Formula & Space group & Theory & Result & expt. \\
\hline
Sr$_2$FeWO$_6$ (strontium iron tungstate) & P4cc & r²SCAN+U & computed minimum vertical gap between the valence and conduction bands 1.08 eV & - \\
BaFe$_2$O$_4$ (barium monoferrite) & Fmmm & r²SCAN & cell volume per atom 16 Å3/atom & BaFe2O4 (Cmc21): volume 15.40 Å³/atom (diffraction) \\
RbZn$_4$GaAs$_4$ & I$\bar{4}$m2 & r²SCAN & total magnetic moment per atom 0.0 μB per atom & - \\
Li$_4$CuAlSe$_4$ & I$\bar{4}$2m & r²SCANh & total magnetic moment per atom 0.0 μB per atom & - \\
Sr2YFe3O8 & P4/mmm & r²SCAN+U & total magnetic moment per atom 0.0 μB per atom & - \\
PrSn & Pm$\bar{3}$m & GGA-PBE & heat of formation -0.6 eV per atom & - \\
Tl$_2$HgBr$_4$ & Pbam & r²SCAN+rVV10 & shear modulus μ 7 GPa; elastic modulus 19 GPa & - \\
TiFeCoAl & F-43m & r²SCAN & K$_0$ 207 GPa & - \\